Computed values

Ni₂RhTi (P4/mmm, #123)
functional: r2SCAN
E_form: -0.56 eV/atom

Bi₃O₆Sc (R3̄, #148)
functional: r2SCAN
bulk modulus B0: 86 GPa

(001)-oriented BMnSi surface (P2₁/m, #11)
functional: r2SCAN
E_surf: 2.07 J m⁻²

(123̄8)-oriented Mg₃TlY₄ surface (R3̄m, #166)
functional: r2SCAN
E_surf: 1.13 J m⁻²

AlFeMn (P3̄m1, #164), non-spin-polarized
functional: r2SCAN
density: 6.86 g/cm^3
cohesive energy (E_coh): 3.65 eV/atom
DOS at the Fermi level: 0.754 per eV per atom

CaO₄V₂ (Pnma, #62)
functional: r2SCAN+rVV10
maximum on-site magnetic moment: 1.44 μ_B
volume magnetization μ0M: 0.00 T
energy of the lowest non-ferromagnetic order relative to the ferromagnetic state: -31 meV per magnetic atom
measured: ordered moment = 1.06 μB (CaFe2O4 type, powder, for V, 4.2 K, neutron diffraction)

Cu2MgSiTeSe3 (Cm)
functional: the RPA on the volume (on r2SCAN's orbitals)
V0 (RPA): 23.27 Å³/atom

Co2Ge (Pnma), compare: mixture
functional: RPBE
RPBE equilibrium volume: 11.93 Å³/atom
ΔEf (RPBE): -0.091 eV/atom
largest atomic magnetic moment calculated with the RPBE functional: 0.93 μ_B